Simulation summary

formula; symmetry; system; experiment; functional; remark; result
MgSc₂Se₂Te₂; C2; -; -; HSE06; -; "density 3.724 g/cm³; mean distance to the nearest neighbour 2.638 Å; lattice constant a 8.627 Å; lattice constant b 12.21 Å; lattice constant c 6.139 Å; β of the conventional cell 133.3 °"
C₆Cl₂N₄S₂; P2₁/c; under 2 GPa; C6Cl2N4S2 (P21/c) at ambient pressure: volume 15.53 Å³/atom (293 K, diffraction); r2SCAN+D3(BJ); -; volume 13.8 Å³/atom
Ti₃MoC₄; I4/mmm; -; -; HSE06; -; density of states within about 0.2 eV of the Fermi level 0.229 states/eV per atom
minium (trilead tetraoxide); -; -2.4% [110] uniaxial strain; -; r²SCAN; -; mean electron effective mass 0.38 m_e
barium hexafluoronickelate(IV) (BaNiF₆); R3̄m; -; -; DD-r2SCANH; -; calculated band gap 5.86 eV
In₃Ga₄Sb₃As₄; R3m; (101̄0) biaxial strain, ε = -1%; -; r²SCAN; -; volume 27.5 Å³/atom
neptunium(IV) bromide (NpBr₄); I4₁/amd; (100) biaxial strain, ε = +0.75%; -; r²SCAN; -; volume 32.2 Å³/atom
CsY₂Br₇; Cmmm; -; -; r²SCAN; -; formation energy -2.26 eV/atom
TeAsCl; P3m1; -; -; RPA@r2SCAN; -; formation energy -0.34 eV/atom
Pb₂GeCl₆; R3̄m; -; -; HSE06; doubtful: it includes the strain energy of another functional's geometry; formation energy -0.99 eV/atom
Ge₇SiC₄; P3m1; -; -; PBEsol; -; bulk modulus 110 GPa
AgCu₂SbSe₄; I4̄2m; -; -; HSE06; doubtful; calculated smallest direct gap 0.442 eV
Ti₂Fe₃Al; P4/mmm; +3% [001] uniaxial strain; -; PBEsol; -; "density of states within about 0.2 eV of the Fermi level 0.953 states/eV per atom; energy relative to the unstrained cell 9.405 meV/atom; uniaxial stress, positive in tension 8.478 GPa"
Mg₄IrPtAl₂; P6̄m2; (0001) biaxial strain, ε = +2%; -; SCAN+rVV10; -; "density of states within about 0.2 eV of the Fermi level 0.475 states/eV per atom; mean in-plane stress, positive in tension 4.248 GPa"
Mg₃Hg₂STe₄; R3m; -; -; r²SCAN; -; mean electron effective mass 0.10 m_e
WPd₄; I4/m; -; -; EAM (force field); without LO-TO splitting; highest zone-center phonon frequency 178 cm-1
BaMoWO₆; P3̄1c; -; -; HSE06; -; largest spin moment on one atom 1.640 μB
Ti₄CrMoPt₂; P4/mmm; fixed Ti₄CrMoCo₂ cell; -; r²SCAN; -; "Poisson's ratio (Hill average) 0.367; longitudinal speed of sound in a polycrystal 5.613 km/s; transverse speed of sound in a polycrystal 2.571 km/s; elastic Debye temperature 355.1 K"
SnGeSi₆; P1; -; -; r²SCAN; -; energy relative to the I-4 order -1.750 meV/atom
Mg₆GeO₈; Fm3̄m; -; -; mTASK; doubtful: the differences between the cells may be largely numerical noise or rounding; mean electron effective mass 0.44 m_e
MgTiNi₄; F4̄3m; -; -; SevenNet-l3i5 (machine-learned potential); -; "shear modulus (Hill average) 62.74 GPa; Young's modulus (Hill average) 168.7 GPa; elastic constant C11 240.7 GPa; elastic constant C12 150.4 GPa; elastic constant C44 78.18 GPa; Poisson's ratio (Hill average) 0.344"
WVTe₄; Cmm2; -; -; PBEsol+DMFT; -; calculated band gap 0.00 eV
TaMoS₂Te₂; R3m; -; -; LDA; doubtful: it includes the strain energy of another functional's geometry; formation energy -0.72 eV/atom
Mn₆CAs₂; P3̄1m; under 10 GPa; -; MACE-MPA-0 (machine-learned potential); -; "shear modulus (Hill average) 59.14 GPa; Young's modulus (Hill average) 161.8 GPa; elastic constant C11 297.3 GPa; elastic constant C12 169.9 GPa; elastic constant C13 140.4 GPa; elastic constant C33 349.5 GPa"